DFT results

## cubic LaFeO3 (space group Pm-3m)
LAK results
formation energy from the elements: -2.8 eV atom⁻¹
expt.: LaFeO3 (Pnma): formation enthalpy -1374 kJ/mol, or -2.848 eV/atom (298 K)

## rhombohedral P₂S₂Se (space group No. 166)
HSE06+D3(BJ) results
formation energy from the elements: 0.1 eV atom⁻¹

## tetragonal Ti₃VNi₄ (space group No. 123)
GGA-PBEsol results
formation energy from the elements: -0.3 eV atom⁻¹

## tetragonal Ir₃CuAl₄ (space group No. 139), I4/mmm configuration, 42% heteroatomic pairs
SevenNet-0 (machine-learned potential) results
formation energy from the elements: -0.8 eV atom⁻¹

## tetragonal LaPd₂Zn₂ (space group No. 139)
r²SCAN results
formation energy from the elements: -0.7 eV atom⁻¹

## trigonal Zn₂Al₂Te₅ (space group No. 164)
PBEsol+D3 results
remark: doubtful: it includes the strain energy of another functional's geometry
formation energy from the elements: -0.3 eV atom⁻¹

## Ba3SrTi4O10 (space group I4/mmm)
HSE results
formation energy from the elements: -3.0 eV atom⁻¹

## orthorhombic Co₂Sn₃Pb (space group No. 42)
r²SCAN results
formation energy from the elements: 0.2 eV atom⁻¹

## MnCu4ZnAlGa (space group P4/mmm)
MACE-MPA-0 (machine-learned potential) results
formation energy from the elements: -0.1 eV atom⁻¹

## LuNi2TaO6 (space group R3)
HSE results
formation energy from the elements: -2.6 eV atom⁻¹

## Pb6CdSnSe8 (space group P2/m)
r²SCAN results
formation energy from the elements: -0.6 eV atom⁻¹

## monoclinic Pb₂Sn₂MgCdS₆ (space group No. 5)
HSE results
remark: doubtful: it includes the strain energy of another functional's geometry
formation energy from the elements: -0.6 eV atom⁻¹

## orthorhombic WMoRuCu (space group No. 25)
LAK results
remark: doubtful: it includes the strain energy of another functional's geometry
formation energy from the elements: 0.2 eV atom⁻¹

## trigonal CaGeF₆ (space group No. 163)
GGA-PBEsol results
formation energy from the elements: -3.1 eV atom⁻¹

## rhombohedral Zr₆CSb (space group No. 148)
GGA-PBEsol results
formation energy from the elements: -0.4 eV atom⁻¹

## Ta3TiV2Pt2 (space group I4mm)
HSE results
formation energy from the elements: -0.5 eV atom⁻¹